[optB88-vdW] Bi4S3Te3 (space group C2/m): average volume per atom = 32.8 Å^3/atom
[GGA-PBE] GeCo (space group Pm3̄m), alternating spin-up and spin-down (111) planes: average volume per atom = 12.4 Å^3/atom
[Tersoff (force field)] ordered Ge₀.₇₅Si₀.₂₅ (space group R3m), -0.75% isotropic strain within the (0001) plane: average volume per atom = 21.7 Å^3/atom
[MACE-MPA-0 (machine-learned potential)] CdCN₂ (space group R3̄m): average volume per atom = 13.8 Å^3/atom [experimental value: volume = 13.10 Å³/atom (diffraction)]
[GGA-PBE] α-quartz GeO₂ (space group P3₂21): average volume per atom = 14.2 Å^3/atom [experimental value: volume = 13.53 Å³/atom (diffraction)]
[GGA-PBEsol] La₂FeAlO₆ (space group R3̄), -1.2% [11̄00] uniaxial strain (remark: doubtful: the run may have ended in a false, metastable or unconverged electronic or spin state): average volume per atom = 10.8 Å^3/atom
[PBE+D3] AlBNSb (space group P6̄m2): average volume per atom = 17.2 Å^3/atom
[rigid-ion Morse (force field)] ordered Ba₀.₅Sr₀.₅ZrO₃ (space group R3m) (remark: doubtful): average volume per atom = 14.6 Å^3/atom
[rigid-ion Morse (force field)] TiO2 (space group P63/mmc): average volume per atom = 23.3 Å^3/atom [experimental value: TiO2 (P42/mnm): volume = 10.38 Å³/atom (diffraction)]
[MACE-MPA-0 (machine-learned potential)] ordered BaZr₀.₅Ti₀.₅O₃ (space group Amm2): average volume per atom = 14.6 Å^3/atom
[revPBE] ordered In₀.₂₅Ga₀.₇₅N (space group Cm): average volume per atom = 13.2 Å^3/atom
[GGA-PBE] B20 RuSi: average volume per atom = 13.3 Å^3/atom